First-principles data

[DFT-r2SCAN] monoclinic Ta4NbMo3C6 in Pm, no. 6: average volume per atom = 11.9 A^3/atom
[DFT-HSE06] orthorhombic HfSiZrTiO8 in Pmm2, no. 25: computed VBM–CBM gap = 4.53 eV
[DFT-PBEsol] rhombohedral ordered Hg0.5Mg0.5Te in R3m, no. 160, (11-20) surface, 9.2 Å thick: surface energy per unit area = 0.26 J m⁻²
[DFT-PBEsol] chalcopyrite cadmium germanium phosphide: average volume per atom = 22.2 A^3/atom [experiment: volume 22.15 Å³/atom (diffraction)]
[rev-vdW-DF2] aluminum arsenide, Hg_{Al} center, 1 in every 27 substituted (remark: doubtful): net magnetic moment of the simulation cell (spin only) = 0.004 Bohr magnetons, largest single-site spin moment (m_max) = 0.000 Bohr magnetons
[PET-OMAD-S (machine-learned potential)] monoclinic Si4C3Ge in Cm, no. 8, (010) surface, 4.8 Å thick: surface energy per unit area = 1.50 J m⁻²
[r²SCAN+rVV10] orthorhombic stannous oxide in Pmn2_1, no. 31, nanosheet, number of layers: 4: IP = 5.21 eV [experiment: SnO (P4/nmm): ionisation energy 4.65 eV (film, p-type, measured in air, photoelectron spectroscopy in air)]
[DFT-PBE] orthorhombic ordered W0.5Mo0.5 in Cmmm, no. 65, (010) surface, 9.0 Å thick: vacuum work function = 4.74 eV
[DFT (LDA)] orthorhombic HfTa2ZrSi4 in Pmm2, no. 25, v_{Hf}^× center, pure-element reservoirs, 32-atom supercell: defect formation energy = 2.70 eV
[PBE+D3(BJ)] trigonal NbWSe3Te in P3m1, no. 156, Ta_{Nb} center, 1 in every 4 substituted: substitution energy E_sub = 0.24 eV
[PET-MAD-S 1.6 (machine-learned potential)] monoclinic Pb3Cd2Se5 in C2/m, no. 12, (010) surface, 12.0 Å thick: surface energy per unit area = 0.18 J m⁻²
[DFT (LDA)] trigonal Ag5Pb2O6 in P-31m, no. 162, Ag_{Pb}^× center, pure-element reservoirs, 26-atom supercell (remark: doubtful: it includes the strain energy of another functional's geometry): defect formation energy = 3.53 eV
[DFT-HSE06] orthorhombic ordered Hf0.5Ti0.5S2 in Cmmm, no. 65, (010) surface, 16.8 Å thick: IP = 6.65 eV
[HSE06@PBE] CdHgZnTe3 in Imm2, (100) surface, 9.0 Å film: computed smallest valence-to-conduction band gap at the same k-point = 1.823 eV
[DFT-PBE] orthorhombic ZrTa2C3 in Immm, no. 71, (001) surface, 19.3 Å thick: mean nearest-neighbour (NN) spacing = 2.232 Å, height difference between the highest and lowest nuclei in the film = 17.80 Å, minimum interatomic distance = 2.118 Å
[DFT-PBEsol] trigonal TiReSi in P31m, no. 157, vanadium on the rhenium site, 1 in every 9 substituted: length of lattice vector a = 6.759 Å, unit-cell edge length c = 3.204 Å, average distance from the dopant site to its 4 nearest neighbors = 2.443 Å, volume change per atom = -0.087 %
[BLYP] orthorhombic CoCu3 in Pmmm, no. 47, (110) surface, 8.1 Å thick: total magnetic moment per atom = 0.39 Bohr magnetons per atom
[DFT (LDA)] zinc blende Si0.5Ge0.5: Hill shear modulus = 62.62 GPa, Young's modulus E in the Hill approximation = 151.2 GPa, enthalpy of mixing ΔH_mix with respect to pure Fd-3m silicon and Fd-3m germanium = 20.60 meV/atom, Hill-averaged Poisson ratio = 0.207, polycrystalline longitudinal elastic wave velocity v_l = 6.459 km s⁻¹, v_t (polycrystal) = 3.926 km s⁻¹
[LDA+U] tetragonal CaCuF4 in I4/mcm, no. 140, O_{F} center, 1 in every 16 substituted: computed max. energy gap near E_F = 2.426 eV, computed occupied-unoccupied gap = 0.181 eV
[DFT-PBEsol] trigonal In6As3Sb2P in P31m, no. 157: bulk modulus = 52 GPa
[DFT-PBE] tetragonal Ag2AlGaSe4 in I-4, no. 82, Al_{Ag}^× center (site 2 of 2), 40-site supercell: mean radial shift ⟨Δr⟩ of the defect's first neighbours (negative if inward) = -0.120 Å, maximum host-atom displacement = 0.126 Å
[DFT-PBEsol] monoclinic Hf6C5N in C2/m, no. 12: length of lattice vector a = 16.87 Å, b = 3.249 Å, unit-cell edge length c = 5.626 Å, conventional unit-cell parameter β = 109.5 deg
[DFT-PBE] monoclinic ordered In0.375Ga0.625Sb in Pm, no. 6, Au_{Ga} center (site 4 of 5), 1 in every 10 substituted: length of lattice vector a = 7.818 Å, b = 4.477 Å, unit-cell edge length c = 15.02 Å, average distance from the dopant site to its 4 nearest neighbors = 2.722 Å, volume change per atom = -0.150 %
[DFT-PBEsol] VMoN2 in P-3m1, (10-10) surface, 4.8 Å film: surface energy per unit area = 2.34 J m⁻²
[DFT-PBEsol] orthorhombic PtNiSi2 in Pmn2_1, no. 31, (100) surface, 7.0 Å thick: DOS within ~0.2 eV of E_F = 0.428 states/eV per atom
[PBE+D3(BJ)] AgCuI2 in P21/m: length of lattice vector a = 6.064 Å, b = 4.195 Å, unit-cell edge length c = 8.693 Å, density = 6.387 g/cm3, mean nearest-neighbour (NN) spacing = 2.691 Å, conventional unit-cell parameter β = 90.52 deg
[WC] monoclinic Cd4SeS2Te in Pm, no. 6: computed VBM–CBM gap = 0.42 eV
[PBE+D3] monoclinic Cd2Bi2O4BrCl in Pm, no. 6: alloy formation enthalpy from the P21/m parent compounds CdBiO2Cl and CdBiO2Br = 1.211 meV/atom
[DFT-r2SCAN] In2GaP3 in I-4m2, (100) surface, 8.1 Å film: EA = 3.99 eV
[DFT-PBE] tetragonal RuCo5Al6 in P4/mmm, no. 123, Mn_{Co} center (site 1 of 3), 1 in every 10 substituted: DOS within ~0.4 eV of E_F = 0.483 states/eV per atom, electron spin polarization in an energy window around E_F = -21.95 %, net magnetic moment of the simulation cell (spin only) = 1.978 Bohr magnetons, largest single-site spin moment (m_max) = 2.161 Bohr magnetons
[HSE06@PBE] MgCdHgTe3 in Imm2, (010) surface, 6.9 Å film: computed VBM–CBM gap = 2.03 eV
[DFT-HSE06] orthorhombic TiGeO4 in Cmmm, no. 65: computed smallest valence-to-conduction band gap at the same k-point = 2.860 eV